Simulation summary

A film with its surfaces parallel to the (111) planes of SrBi$_{3}$ (about 12 Å thick, with Tl for the outermost Bi) was studied in PBE+D3(BJ) (remark: doubtful), where its mean density of states in a window of roughly ±0.2 eV centred on E$_{F}$ equals 0.367 states/eV per atom.

Pt$_{\mathrm{Ir}}$ in Mo$_{3}$Ir (#223) (25% Pt) was studied in r²SCAN, where its mean density of states in a window of roughly ±0.4 eV centred on E$_{F}$ equals 1.040 states/eV per atom.

the (100) VCo$_{3}$ surface (#139) (6.9 Å film) was studied in rev-vdW-DF2 (remark: doubtful), where its computed band gap equals 0.00 eV.

The (101) surface of YOCl (P4/nmm) (9.9 Å film) was studied in SCAN, where its computed band gap equals 4.84 eV.

Within PBE+D3(BJ), NbW3Se4Te4 (Pm) is found to have an average volume per atom of 22.3 A^3/atom.

TlBi (#216) was studied in r²SCAN, where its lattice parameter a equals 6.904 angstrom, its mass per unit volume equals 8.345 g cm⁻³, its ⟨d$_{NN}$⟩ equals 2.989 angstrom and its shortest interatomic distance d$_{min}$ equals 2.989 angstrom.

the (010) InScAl$_{2}$O$_{6}$ surface (#14) (10.3 Å film) was studied in LDA, where its electron affinity χ equals 4.79 eV.

Within rev-vdW-DF2, an ultrathin sheet of HfPtS$_{2}$Te$_{2}$ (remark: doubtful) is found to have an E$_{vac}$ − E$_{F}$ of 4.69 eV.

LaY$_{3}$O$_{4}$I$_{4}$ (#107) was studied in PBE+D3(BJ), where its electron effective mass m* equals 1.53 m₀.

Within HSE06@PBE, the (001) face of thenardite (Na$_{2}$SO$_{4}$) (6.2 Å film) is found to have an electron affinity χ of 2.05 eV.

Within SCAN, Au$_{4}$In$_{4}$Sn$_{3}$Sb (#6) is found to have a mean density of states in a window of roughly ±0.4 eV centred on E$_{F}$ of 0.342 states/eV per atom.

Within revPBE, hcp Al (#194) is found to have a mean density of states in a window of roughly ±0.4 eV centred on E$_{F}$ of 0.418 states/eV per atom.

HgZn$_{2}$Te$_{3}$ (#156) was studied in PBEsol (remark: without LO-TO splitting), where its highest optical phonon frequency at Γ equals 184 cm^-1.

Within LDA, the (010) In$_{2}$GaAs$_{3}$ surface (#44) (12.6 Å film) is found to have an electron affinity χ of 4.36 eV.

Within r2SCAN+SOC, In$_{\mathrm{Ir}}$ in TiIrO$_{4}$ (#65) (1 in 4) (remark: doubtful: it includes the strain energy of another functional's geometry) is found to have a ΔE$_{sub}$ of -1.90 eV.

An ultrathin sheet of CdP$_{2}$SnS$_{6}$ (#148) (1 layer) was studied in HSE06@PBE, where its electron affinity χ equals 3.44 eV.

NaBiZrTiO6 (Cm) was studied in PBEsol+U (remark: doubtful: it includes the strain energy of another functional's geometry), where its ΔH$_{mix}$ relative to NaBiTi$_{2}$O$_{6}$ (C2/m) and NaBiZr$_{2}$O$_{6}$ (C2/m) equals 4.647 meV per atom.

the (001) pyrite-type HAlO$_{2}$ surface (11.9 Å film) was studied in HSE06@PBE, where its IP equals 8.30 eV.

Within PBEsol, Al$_{\mathrm{Cu}}^{×}$ (next to 7 Al and 4 Cu) in AgCu$_{4}$Al$_{5}$ (#8) (30-atom cell) is found to have a mean density of states in a window of roughly ±0.4 eV centred on E$_{F}$ of 0.234 states/eV per atom.

Within PBE+D3(BJ), an ultrathin sheet of NdLaTe$_{6}$ (#38) (1 layer) is found to have a largest atomic spin magnetic moment of 3.163 Bohr magnetons.

the (100) Pd$_{2}$GeSi surface (#51) (4.9 Å film) was studied in PBEsol (remark: doubtful: it includes the strain energy of another functional's geometry), where its specific surface energy equals 1.01 J/m^2.

Within PBEsol, the (10$\bar{1}$0) PtCu$_{5}$ surface (#164) (9.1 Å film) is found to have an E$_{vac}$ − E$_{F}$ of 4.79 eV.

Within optB88-vdW, a sheet of FeOCl (Pmmn) (1 layer) (remark: not the ground state) is found to have an E$_{vac}$ − E$_{F}$ of 6.66 eV.

Within PBE, the (100) face of white tin (Sn) (14.8 Å film) is found to have a mean density of states in a window of roughly ±0.2 eV centred on E$_{F}$ of 0.535 states/eV per atom.

the (010) InAlB$_{2}$Sb$_{4}$ surface (#8) (4.0 Å film) was studied in PBE+D3(BJ) (remark: doubtful: it includes the strain energy of another functional's geometry), where its specific surface energy equals 0.49 J/m^2.

the (100) Mn$_{2}$HgS$_{3}$ surface (#44) (8.1 Å film) was studied in PBE, where its net magnetic moment μ equals 1.66 μ_B/atom.

Li$_{4}$SrN$_{2}$ (#141) was studied in MACE-MPA-0 (machine-learned potential), where its lowest zone-centre optic mode frequency (negative when imaginary) equals 61.27 cm^-1.

An ultrathin sheet of BiSbS$_{3}$ (#160) (1 layer) was studied in PBE+D3(BJ), where its formation energy per atom equals -0.35 eV/atom.

As measured, bulk YTaO4 (P2/c) has a band gap of 5.1 eV (powder, absorption edge and luminescence excitation). the (010) M'-YTaO$_{4}$ surface (16.3 Å film) was studied in HSE06@PBE, where its computed band gap equals 6.04 eV.

In the lab, ZnTe (zincblende, F-43m) shows an electron affinity of 3.53 eV. Within HSE06@PBE, the (10$\bar{1}$0) ZnTe surface (#186) (3.7 Å film) is found to have an electron affinity χ of 3.06 eV.

Within PBEsol, a neutral Sn-on-Ge antisite in Sn2GeSi5 (R3m) (32-atom cell) is found to have a mean density of states in a window of roughly ±0.4 eV centred on E$_{F}$ of 0.078 states/eV per atom.

Within PBE, an ultrathin sheet of ScSbSeTe$_{2}$ is found to have a ⟨d$_{NN}$⟩ of 2.779 angstrom, a thickness excluding van der Waals radii of 6.956 angstrom, a lattice parameter a of 4.071 angstrom, a lattice parameter b of 7.405 angstrom and an average distance from Sc to its 6 nearest neighbors of 2.857 angstrom.